First-principles data

face-centered cubic Pt
functional: PET-MAD-S 1.6 (machine-learned potential)
K_0: 215 GPa
measured: bulk modulus = 277 GPa (equation of state from compression to 100 GPa)

Ag4BrCl3 (Pm-3m)
functional: GFN1-xTB (tight binding)
K_0: 58 GPa